CoSi [Pmmn] by RPBE → magnetic moment 0.20 Bohr magnetons per atom
Be2TaVP2 [P-6m2] by LDA (remark: doubtful: it includes the strain energy of another functional's geometry) → heat of formation -0.28 eV atom⁻¹
H2SeO4 [P212121], +1% uniaxial strain along [010], other dimensions held by LDA (remark: doubtful) → orientationally averaged effective hole mass (harmonic average) 4.399 m0
Ge2BiTaO6 [Amm2] by PBEsol → electron band mass 1.10 m0
GeZr2O6 [I4/mmm] by revPBE (remark: doubtful: it includes the strain energy of another functional's geometry) → heat of formation -2.44 eV atom⁻¹
SrRuO3 [P4/mmm] by PBEsol → mean density of states in a window of roughly ±0.4 eV centred on EF 0.655 states/eV per atom, largest local magnetic moment (spin contribution) 1.011 μB; vs measured: SrRuO3 (Pnma): ordered moment 1.4 μB (for Ru, neutron powder diffraction)
CsCNS [Pnma], +1.2% shear strain between [010] and [001] by PBEsol → static dielectric constant 6.0
CdZnNb2S7 [C2] by PBEsol → cell volume per atom 23.2 Å^3/atom